| Compound | Space group | Case | experiment | Method | Result |
|---|---|---|---|---|---|
| NiVO4 | C2/c | - | - | r²SCAN | ρ 4.35 g/cc; formation energy ΔE_cp relative to the most competing phases 61 meV per atom; E_coh 5.30 eV atom⁻¹ |
| MgNiGe2O6 | C2/c | - | - | HSE06, on the structure from r2SCAN+U, of the electrons alone, at long wavelengths | birefringence magnitude 0.039; refractive index (RI) 1.845 |
| Hf3SnC | Cmcm | (130) surface plane | - | GGA-PBEsol | γ_surf 1.85 J/m2 |
| ScCoGe | Pnma | - | - | GGA-PBEsol | ρ 6.58 g/cc; formation energy ΔE_cp relative to the most competing phases -60 meV per atom; density of states at the Fermi level 0.48 per eV per atom |
| HfOs | Pm-3m | (100) surface | - | r²SCAN | E_vac − E_F 3.33 eV |
| lutetium oxysulfide | P-3m1 | - | band gap = 4.48 eV (powder, diffuse reflectance) | an optimally tuned hybrid with spin-orbit coupling | calculated band-gap energy 4.91 eV |
| Zr2Ta2C3 | C2/m | - | - | phonons alone in r2SCAN, at 300 K | electron mean free path λ at 300 K (r2SCAN) 9.4 nm |
| CsRe3O6F10 | P-1 | - | - | r2SCAN with independent particles and HSE06's gap, at 589 nm | optical birefringence at λ = 589 nm (provided ħω is below the direct bandgap) 0.196; index of refraction at λ = 589 nm (if hν is below the direct bandgap) 1.74 |